Computed values

Compound & Symmetry & Case & Functional & Calculated band gap [eV] & experiment \\
\hline
LaCd₃As₃ (lanthanum cadmium arsenide) & Cmcm, #63 & - & an optimally tuned hybrid with spin-orbit coupling & 1.01 & - \\
SnGeO₄ & Cmmm, #65 & - & DD-r2SCANH with spin-orbit coupling & 4.10 & - \\
LiTaWO₆ (lithium tantalum tungsten oxide) & P4̄2₁m, #113 & - & r2SCAN+rVV10 & 3.34 & - \\
Mg7HgIn8Se16S4 & P3m1 & - & HSE06+D3 & 1.53 & - \\
Sc15In16GaO48 & R3 & - & r2SCANh & 4.64 & - \\
LiBa4Ta3O12 & Im-3m & - & DFT-HSE06 & 4.49 & - \\
intermetallic Ta₄FeGa & P4/mcc, #124 & - & DFT-r2SCAN & 0.00 & - \\
Ga₇InAg₈Te₈S₈ & P1, #1 & - & HSEsol & 1.50 & - \\
CdBe₂Se₃ (cadmium beryllium selenide) & Cmc2₁, #36 & - & DFT-HSE06 & 3.40 & - \\
InSbS₃ & Pnma, #62 & - & HSE06+D3 & 2.04 & - \\
scandium arsenide (ScAs) & P6₃/mmc, #194 & no spin & DFT-r2SCAN & 0.00 & ScAs (Fm-3m): band gap = 0 eV (metallic, no gap) \\
CsPt₂Te₃ (cesium platinum telluride) & R3̄m, #166 & - & r2SCAN+rVV10 & 0.76 & - \\